First-principles data

| Crystal | Symmetry | Case | expt. | Theory | Remark | Result |
|---|---|---|---|---|---|---|
| ZnCdMg₂O₄ | P4mm | biaxially strained by -4.5% in the (001) plane, cell otherwise fixed | - | B3LYP | - | computed lowest direct band-gap energy E_dir 4.282 eV |
| Sn₂GePb₅ | R3m | - | - | DFT (r2SCAN) | - | ρ 7.405 g/cm3; ⟨d_NN⟩ 2.868 angstrom; unit cell dimension a 4.717 angstrom; lattice parameter c 47.00 angstrom; ⟨d_NN⟩ (Pb site, 4-fold coordination) 2.942 angstrom |
| AuAg₂RbS₂ | C2/m | +0.8% biaxial strain parallel to (010) | - | DFT (r2SCAN) | - | mean atomic volume 28.7 Å³/atom |
| Cd₂Sn₂SeTe₃ | Pm | - | - | hybrid DFT (HSE06) | - | computed energy band gap 0.98 eV |
| NbCo2 | Immm | - | - | DFT-PBEsol | without LO-TO splitting | highest optical phonon frequency at Γ 237 cm⁻¹ |
| LiF | Fm-3m | - | bulk modulus 67.1 GPa | DFT-PBEsol | - | bulk modulus K 75 GPa |
| Zn₃PbHgS₃Te₂ | Cm | same cell size and shape as CdHgZn₃S₃Te₂ | - | hybrid DFT (HSE06) | - | computed energy band gap 1.79 eV |
| Au₅Mn | Cmmm | - | - | hybrid DFT (HSE06) | without LO-TO splitting | highest optical phonon frequency at Γ 165 cm⁻¹ |
| PdCeP | P6₃/mmc | - | - | HISS | - | mean atomic volume 20.4 Å³/atom |
| GaPt₃ | Pm3̄m | same cell size and shape as Pt₃Pb | - | DFT (r2SCAN) | - | ⟨d_NN⟩ 2.894 angstrom; ⟨d_NN⟩ (Ga site, 12-fold coordination) 2.894 angstrom |
| LaO₂ | Amm2 | - | - | hybrid DFT (HSE06) | - | computed energy band gap 4.09 eV |
| PtFe₅ | Cmmm | - | - | DFT (r2SCAN) | without LO-TO splitting | highest optical phonon frequency at Γ 297 cm⁻¹ |
| Sb₂Se₂BrCl | Pm | - | - | HSE03 | doubtful: it includes the strain energy of another functional's geometry | mixing energy relative to SbSeCl and SbSeBr in the P3m1 structure -0.156 meV/atom |
| K₃HCl₂ | P3̄m1 | - | - | GAM | - | low-frequency dielectric constant 6.3 |
| CdZnSr₂O₂Se₂ | Cm | - | - | DFT-PBEsol | - | bulk modulus K 58 GPa |
| LuSr₂PO₆ | Fm3̄m | - | - | DFT-PBEsol | - | low-frequency dielectric constant 20.8 |
| InSrBa₂N | P4/mmm | - | - | DFT-PBEsol | - | C33 68.76 GPa; C44 23.49 GPa; orientationally averaged unscreened plasma frequency 3.231 eV; ω_p (basal plane) 3.080 eV; intraband plasma frequency ω_p (E ∥ c) 3.512 eV; bulk resistivity × MFP, directional mean 16.43 10⁻¹⁶ Ω m² |
| silver gallium selenide | P4̄m2 | [110] axis strained uniaxially by +0.8% | unstrained AgGaSe2 (I-42d): band gap 1.83 eV | HSE12 | - | computed lowest direct band-gap energy E_dir 1.242 eV |
| CuRh₂Mo | I4/mmm | - | - | r2SCAN-L | - | mean atomic volume 13.9 Å³/atom |
| Zn₃Ti₂Hf | P4/mmm | - | - | PET-OMat-S (machine-learned potential) | - | ΔH_f -0.20 eV per atom |
| InLiSb | P3̄m1 | - | - | PET-MAD-S 1.6 (machine-learned potential) | - | C44 22.88 GPa; VRH Poisson's ratio 0.240; speed of sound (longitudinal, polycrystalline) 3.683 km s⁻¹; v_t (polycrystal) 2.154 km s⁻¹; Debye temperature from elastic wave velocities 235.3 K |
| A15 SnMo₃ | Pm3̄n | -0.8% biaxial strain parallel to (110) | - | hybrid DFT (HSE06) | - | computed energy band gap 0.00 eV |
| VCuO₃ | Cmcm | - | - | PET-OMat-S (machine-learned potential) | without LO-TO splitting | highest optical phonon frequency at Γ 949 cm⁻¹ |
| K₂ZnMgF₆ | Fm3̄m | - | - | DFT (r2SCAN) | - | ρ 3.621 g/cm3; ⟨d_NN⟩ 2.159 angstrom; unit cell dimension a 8.027 angstrom; ⟨d_NN⟩ (K site, 12-fold coordination) 2.838 angstrom |
| ScGd₃O | Pm3̄m | +2.4% biaxial strain parallel to (001) | - | LDA+U | not the ground state | mean atomic volume 22.6 Å³/atom |
| W2Co3Al | Cmmm | - | - | rVV10 | - | mean density of states in a window of roughly ±0.2 eV centred on E_F 0.726 states/eV per atom |
| BiVNb₂ | P4/mmm | - | - | DFT (r2SCAN) | - | mean atomic volume 18.6 Å³/atom |
| AgRh₂V | Ama2 | - | - | DFT-PBEsol | - | bulk modulus K 223 GPa |
| InAuS₂ | P4̄m2 | - | - | DFT (r2SCAN) | - | ΔH_f -0.39 eV per atom |
| Zn₄SeS₂Te | Cm | - | - | PET-OMat-S (machine-learned potential) | - | mean atomic volume 23.3 Å³/atom |
| ZnHf₄C₂P | P6̄m2 | - | - | hybrid DFT (HSE06) | - | mean density of states in a window of roughly ±0.2 eV centred on E_F 0.347 states/eV per atom |
| trigonal barium disilicide | P3̄m1 | -1.5% biaxial strain parallel to (0001) | unstrained BaSi2 (P-3m1): volume 25.20 Å³/atom (diffraction) | rMS-RPBEl | - | mean atomic volume 25.2 Å³/atom |